Calculated properties

| Crystal | Space group | System | Theory | Result | experiment |
|---|---|---|---|---|---|
| Cs2SnF4 | Pmmn | - | DFT (r2SCAN) | compression modulus 13 GPa | - |
| Mo2Te3 | P21/m | (001) surface | rev-vdW-DF2 | E_vac − E_F 4.28 eV | - |
| Ti₆O₇ | R3̄, No. 148 | - | DFT (r2SCAN) | density 5.09 g/cc; decomposition energy (negative if stable) 118 meV/atom; atomisation energy per atom 6.52 eV atom⁻¹; total density of states (TDOS) at E_F 0.50 per eV per atom | - |
| PdP₄F₁₂ | I4̄3m, No. 217 | - | r2SCAN+rVV10 | heat of formation -2.46 eV atom⁻¹ | - |
| Mg₂Y | Cmcm, No. 63 | - | DFT (r2SCAN) | volume per atom 25.5 Å^3/atom | Mg2Y (P63/mmc): volume 25.47 Å³/atom (diffraction) |
| LaPtN | I4/mmm | - | r2SCAN+rVV10 | calculated energy band gap 0.00 eV | - |
| Hf2ZrO6 | P42/mnm | - | hybrid DFT (HSE06) | heat of formation -3.59 eV atom⁻¹ | - |
| MgCu₂SiTeSe₃ | Cm, No. 8 | - | DFT (r2SCAN) | net spin moment 0.00 Bohr magnetons per atom | - |